Calculated properties

At the DFT-PBEsol level, BaCrS2 in P4/nmm (+3% biaxial strain in the (001) plane) shows an average volume per atom of 24 Å³/atom.
According to DFT (r2SCAN), LiH3N3C3S3Cl in R3m, rhombohedral (remark: doubtful) has a me* of 1.75 m_e.
At the DFT (r2SCAN) level, MnRhPt6 in I4/mmm, tetragonal (remark: doubtful: it includes the strain energy of another functional's geometry) shows an E_form of -0.3 eV per atom.
At the HSE06+D3 level, BiZnPTe in R-3m, rhombohedral (biaxial ε∥ = -0.5%, (0001) plane) shows an average volume per atom of 26 Å³/atom.
According to DFT-PBEsol, Pb3HgS2Se2 in R3m, rhombohedral (remark: doubtful) has a me* of 0.21 m_e.
According to DFT (r2SCAN), C7H4NiO2S7 in C2/c has a calculated min. direct gap of 0.694 eV.
At the SevenNet-0 (machine-learned potential) level, Y5Ti3N8 in I4/mmm, tetragonal (C2/m ordered phase, 58% dissimilar pairs) (remark: without LO-TO splitting) shows a top zone-centre optical mode of 589 cm^-1.
According to DFT (r2SCAN), La2Ni4InSi3 in P-4m2, tetragonal (uniaxial [100] strain of -4.5%) has a cell length c of 10.16 angstrom, a D_calc of 7.024 g/cm^3, a mean distance to the closest neighbouring atom of 2.522 angstrom, a smallest first-neighbour distance of lanthanum of 3.073 angstrom, a d_max from La to its first coordination shell of 3.648 angstrom and an average transverse strain of 1.570 %.
At the DFT-PBEsol level, NaSc2AsO6 in R3, rhombohedral (remark: doubtful) shows a hole effective mass mh* harmonically averaged over directions of 7.808 m_e.
At the PBEsol+SOC level, FeGa in Pm-3m, cubic shows a total magnetic moment per atom of 0.3 μ_B/atom.
According to PET-OMAD-S (machine-learned potential), Nb4Ga2BC in P-31m, trigonal has an E_form of -0.6 eV per atom.
According to DFT (r2SCAN), Mn2SeTe in P3m1 (remark: not the ground state) has a B0 of 48 GPa.
According to hybrid DFT (HSE06), In4BPSb4 in R3m, rhombohedral has a density of electronic states g(E) within roughly 0.2 eV on either side of the Fermi level of 0.096 states/eV per atom.
At the DFT (r2SCAN) level, Ti3Si4C7 in R3m, rhombohedral shows an average volume per atom of 12 Å³/atom.
According to DFT-PBEsol, NbAuGa in P6_3/mmc, hexagonal has an E_form of -0.2 eV per atom.
At the r²SCAN+rVV10 level, W3MoSe4Te4 in Pm, monoclinic shows a density of electronic states g(E) within roughly 0.4 eV on either side of the Fermi level of 0.247 states/eV per atom.
According to DFT-PBEsol, Cr2Ti3O8 in C2/m, monoclinic has an average volume per atom of 10 Å³/atom.
At the MACE-MPA-0+D3(BJ) (machine-learned potential) level, GePTe3 in R-3, rhombohedral (remark: without LO-TO splitting) shows a top zone-centre optical mode of 262 cm^-1.
According to DFT (r2SCAN), BaZrPbO5 in C2/c, monoclinic (biaxial ε∥ = -1%, (100) plane) has an average volume per atom of 16 Å³/atom.
At the vdW-DF2 level, Li2SiSe2S in Cmc21 shows a me* of 0.71 m_e.
According to WC, Y3InN2 in P6_3/mmc, hexagonal (under 16 GPa pressure) has a density of electronic states g(E) within roughly 0.4 eV on either side of the Fermi level of 0.408 states/eV per atom.
According to hybrid DFT (HSE06), R-Nb2O5 ((010) biaxial strain, ε∥ = +2%, ε⊥ = 0) has a me* of 0.72 m_e. Experiment gives unstrained Nb2O5 (phase not stated) an electron mass of 3 m_e (density-of-states).
At the DFT-PBEsol level, Si4CSn3 in R3m shows a density of electronic states g(E) within roughly 0.2 eV on either side of the Fermi level of 0.214 states/eV per atom.
At the PET-OMat-S (machine-learned potential) level, Cd3Pb2Se3TeS in Cm, monoclinic shows an average volume per atom of 34 Å³/atom.
At the DFT-PBEsol level, IrNi5 in P-62m, hexagonal (under 16 GPa pressure) shows an average volume per atom of 11 Å³/atom.
At the DFT-PBEsol level, SrLa2TaO6 in R-3, rhombohedral (lattice fixed to that of SrLa2RuO6) shows a density of electronic states g(E) within roughly 0.2 eV on either side of the Fermi level of 0.467 states/eV per atom.
According to r²SCAN+D3(BJ), C20H17ClN2O4 in P1, triclinic (under 2 GPa pressure) (remark: doubtful) has a me* of 5.04 m_e.
At the DFT (r2SCAN) level, TaOF2 in P4/mmm shows a B0 of 154 GPa.
According to RPA@r²SCAN, MgAl2GeO6 in R3, rhombohedral has an E_form of -2.9 eV per atom.
According to DFT (r2SCAN), Zn2VSe4 in I-4, tetragonal (biaxial ε∥ = +2.4%, (001) plane) has a total magnetic moment per atom of 0.1 μ_B/atom.
According to r²SCAN+D3(BJ), V2CAs2 in R-3m, rhombohedral has a calculated energy gap of 0.0 eV.
At the MACE-MPA-0 (machine-learned potential) level, ZrB12 in Fm-3m shows an average volume per atom of 8 Å³/atom. When ZrB12 (Fm-3m) is measured, the volume is 7.82 Å³/atom (293 K, diffraction).